* C10H10O6 (P-1, No. 2): r²SCAN and r²SCAN+rVV10 high-frequency dielectric constant ε_∞ 2.74, ionic dielectric constant ε_ion 0.67, n 1.66, refractive index anisotropy (Δn) 0.343, below-bandgap Fresnel reflectance 0.061, electronic polarizability volume 19.6 Å³ per formula unit
* Rb2AgVS4 (Fddd, No. 70): HSE06 hybrid DFT high-frequency dielectric constant ε_∞ 4.11, n 2.03, refractive index anisotropy (Δn) 0.319, below-bandgap Fresnel reflectance 0.115, electronic polarizability volume 26.7 Å³ per formula unit
* Ag3(NO3)2(N3) (Cmc21, No. 36): HSE06 hybrid DFT high-frequency dielectric constant ε_∞ 3.37, n 1.84, refractive index anisotropy (Δn) 0.453, below-bandgap Fresnel reflectance 0.087, electronic polarizability volume 18.9 Å³ per formula unit
* BiFeO3 (R3m, No. 160): HSE06 hybrid DFT high-frequency dielectric constant ε_∞ 5.76, n 2.40, refractive index anisotropy (Δn) 0.106, below-bandgap Fresnel reflectance 0.170, electronic polarizability volume 9.52 Å³ per formula unit [measured: BiFeO3 (R3c): refractive index 2.6 (film, at 635 nm, approximate, on quartz, grown at 700 °C, transmission); BiFeO3 (R3c): size of the birefringence 0.34 (at 550 nm, optically negative, 297 K, retardation measured on an oblique cut)]
* KTeOF3 (P42/n, No. 86): HSE06 hybrid DFT high-frequency dielectric constant ε_∞ 2.46, n 1.57, refractive index anisotropy (Δn) 0.027, below-bandgap Fresnel reflectance 0.049, electronic polarizability volume 7.85 Å³ per formula unit
* LuFe2O4 (Pm, No. 6): r²SCAN+U and HSE06 high-frequency dielectric constant ε_∞ 6.92, ionic dielectric constant ε_ion 22.2, n 2.63, refractive index anisotropy (Δn) 1.179, below-bandgap Fresnel reflectance 0.202, electronic polarizability volume 12.4 Å³ per formula unit
* AlPSe4 (P-42c): HSE06 hybrid DFT high-frequency dielectric constant ε_∞ 5.19, n 2.28, refractive index anisotropy (Δn) 0.005, below-bandgap Fresnel reflectance 0.152, electronic polarizability volume 23.0 Å³ per formula unit
* Sr2SiSe2S2 (P21/m, No. 11): HSE06 hybrid DFT high-frequency dielectric constant ε_∞ 4.75, n 2.18, refractive index anisotropy (Δn) 0.030, below-bandgap Fresnel reflectance 0.138, electronic polarizability volume 23.7 Å³ per formula unit
* CaMg2F6 (C2/m, No. 12): r2SCAN meta-GGA high-frequency dielectric constant ε_∞ 1.93, ionic dielectric constant ε_ion 4.12, n 1.39, refractive index anisotropy (Δn) 0.019, below-bandgap Fresnel reflectance 0.027, electronic polarizability volume 6.64 Å³ per formula unit [measured: CaMg2F6 (phase not stated): refractive index 1.405 (at 589 nm, least principal value)]
* NaP5 (Pnma, No. 62): HSE06 hybrid DFT high-frequency dielectric constant ε_∞ 8.07, n 2.84, refractive index anisotropy (Δn) 0.350, below-bandgap Fresnel reflectance 0.230, electronic polarizability volume 21.2 Å³ per formula unit
* AgAlS2 (Pna21, No. 33): HSE06 hybrid DFT high-frequency dielectric constant ε_∞ 4.99, n 2.23, refractive index anisotropy (Δn) 0.048, below-bandgap Fresnel reflectance 0.145, electronic polarizability volume 11.6 Å³ per formula unit [measured: AgAlS2 (chalcopyrite, I-42d): refractive index 2.3]
* Ag2CdSiO4 (I-4): HSE06 hybrid DFT high-frequency dielectric constant ε_∞ 4.01, n 2.00, refractive index anisotropy (Δn) 0.025, below-bandgap Fresnel reflectance 0.111, electronic polarizability volume 12.7 Å³ per formula unit
* La3InS6 (Cmc21): HSE06 hybrid DFT high-frequency dielectric constant ε_∞ 5.52, n 2.35, refractive index anisotropy (Δn) 0.074, below-bandgap Fresnel reflectance 0.162, electronic polarizability volume 38.3 Å³ per formula unit
* Ba2YInS5 (Cmc21, No. 36): r²SCAN and r²SCAN+rVV10 high-frequency dielectric constant ε_∞ 5.34, ionic dielectric constant ε_ion 7.38, n 2.31, refractive index anisotropy (Δn) 0.063, below-bandgap Fresnel reflectance 0.157, electronic polarizability volume 33.7 Å³ per formula unit
* Bi3InSe6 (Cmc21, No. 36): HSE06 hybrid DFT high-frequency dielectric constant ε_∞ 14.0, n 3.74, refractive index anisotropy (Δn) 0.247, below-bandgap Fresnel reflectance 0.334, electronic polarizability volume 55.3 Å³ per formula unit
* AgMgF3 (Pnma, No. 62): HSE06 hybrid DFT high-frequency dielectric constant ε_∞ 2.45, n 1.56, refractive index anisotropy (Δn) 0.004, below-bandgap Fresnel reflectance 0.048, electronic polarizability volume 4.63 Å³ per formula unit
* Ba2ZnO3 (C2/c, No. 15): r2SCAN meta-GGA high-frequency dielectric constant ε_∞ 4.02, ionic dielectric constant ε_ion 14.7, n 2.00, refractive index anisotropy (Δn) 0.046, below-bandgap Fresnel reflectance 0.112, electronic polarizability volume 12.5 Å³ per formula unit
* beta-GaTe: r²SCAN and r²SCAN+rVV10 high-frequency dielectric constant ε_∞ 8.43, ionic dielectric constant ε_ion 1.64, n 2.90, refractive index anisotropy (Δn) 0.414, below-bandgap Fresnel reflectance 0.238, electronic polarizability volume 10.3 Å³ per formula unit [measured: GaTe (C2/m): electronic permittivity 6.2]
* AgAlSeS (I212121, No. 24): r2SCAN meta-GGA high-frequency dielectric constant ε_∞ 5.69, ionic dielectric constant ε_ion 2.47, n 2.38, refractive index anisotropy (Δn) 0.077, below-bandgap Fresnel reflectance 0.167, electronic polarizability volume 13.3 Å³ per formula unit
* LiAlB14 (Imma, No. 74): r2SCAN meta-GGA high-frequency dielectric constant ε_∞ 8.14, n 2.85, refractive index anisotropy (Δn) 0.070, below-bandgap Fresnel reflectance 0.231, electronic polarizability volume 20.6 Å³ per formula unit, maximum polar LO phonon wavenumber 1065 cm-1
* Ca2Ta2O7 (Cmc21): HSE06 hybrid DFT high-frequency dielectric constant ε_∞ 3.92, n 1.98, refractive index anisotropy (Δn) 0.054, below-bandgap Fresnel reflectance 0.108, electronic polarizability volume 17.0 Å³ per formula unit
* 6H-perovskite Ba3CoSb2O9: r²SCAN+U and HSE06 high-frequency dielectric constant ε_∞ 3.81, ionic dielectric constant ε_ion 14.6, n 1.95, refractive index anisotropy (Δn) 0.033, below-bandgap Fresnel reflectance 0.104, electronic polarizability volume 25.0 Å³ per formula unit
* Ba3Bi2(PO4)4 (C2/c, No. 15): r2SCAN meta-GGA high-frequency dielectric constant ε_∞ 3.24, ionic dielectric constant ε_ion 12.5, n 1.80, refractive index anisotropy (Δn) 0.100, below-bandgap Fresnel reflectance 0.082, electronic polarizability volume 37.8 Å³ per formula unit
* Ba2Zr3O8 (C2/m): HSE06 hybrid DFT high-frequency dielectric constant ε_∞ 3.52, n 1.88, refractive index anisotropy (Δn) 0.128, below-bandgap Fresnel reflectance 0.093, electronic polarizability volume 23.6 Å³ per formula unit
* As2Se2S (R3m, No. 160): HSE06 hybrid DFT high-frequency dielectric constant ε_∞ 22.2, n 4.71, refractive index anisotropy (Δn) 1.839, below-bandgap Fresnel reflectance 0.422, electronic polarizability volume 23.2 Å³ per formula unit [measured: As2Se2S (amorphous): refractive index 2.7 (at 1550 nm)]
* ferroelectric LiTaO3 (R3c, No. 161): r2SCAN meta-GGA high-frequency dielectric constant ε_∞ 4.63, ionic dielectric constant ε_ion 32.8, n 2.15, refractive index anisotropy (Δn) 0.009, below-bandgap Fresnel reflectance 0.133, electronic polarizability volume 6.87 Å³ per formula unit [measured: electronic permittivity 4.75 (single crystal, at 500 nm, along c, square of index near 500 nm, not long-wavelength limit), refractive index 2.176 (trigonal, at 633 nm), size of the birefringence 0.006 (single crystal, at 589 nm)]
* Ca2TeF2 (I4/mmm): r2SCAN meta-GGA high-frequency dielectric constant ε_∞ 4.57, ionic dielectric constant ε_ion 9.41, n 2.14, refractive index anisotropy (Δn) 0.333, below-bandgap Fresnel reflectance 0.131, electronic polarizability volume 12.6 Å³ per formula unit
* Pb2HgO2Cl2 (C2/m, No. 12): r²SCAN and r²SCAN+rVV10 high-frequency dielectric constant ε_∞ 4.96, ionic dielectric constant ε_ion 23.0, n 2.23, refractive index anisotropy (Δn) 0.069, below-bandgap Fresnel reflectance 0.144, electronic polarizability volume 20.4 Å³ per formula unit
* C3H5CdNO2S (P212121, No. 19): HSE06 hybrid DFT high-frequency dielectric constant ε_∞ 3.33, n 1.83, refractive index anisotropy (Δn) 0.107, below-bandgap Fresnel reflectance 0.085, electronic polarizability volume 13.1 Å³ per formula unit
* Rb3ScCl6 (Fm-3m, No. 225): r²SCAN and r²SCAN+rVV10 (remark: has imaginary modes) high-frequency dielectric constant ε_∞ 2.50, n 1.58, refractive index anisotropy (Δn) 0.000, below-bandgap Fresnel reflectance 0.051, electronic polarizability volume 26.3 Å³ per formula unit, maximum polar LO phonon wavenumber 363 cm-1
* Ca(SCN)2·2H2O (Pnma): HSE06 hybrid DFT high-frequency dielectric constant ε_∞ 2.82, n 1.68, refractive index anisotropy (Δn) 0.256, below-bandgap Fresnel reflectance 0.064, electronic polarizability volume 15.9 Å³ per formula unit
* antifluorite Li2S: HSE06 hybrid DFT high-frequency dielectric constant ε_∞ 3.64, n 1.91, refractive index anisotropy (Δn) 0.000, below-bandgap Fresnel reflectance 0.098, electronic polarizability volume 5.15 Å³ per formula unit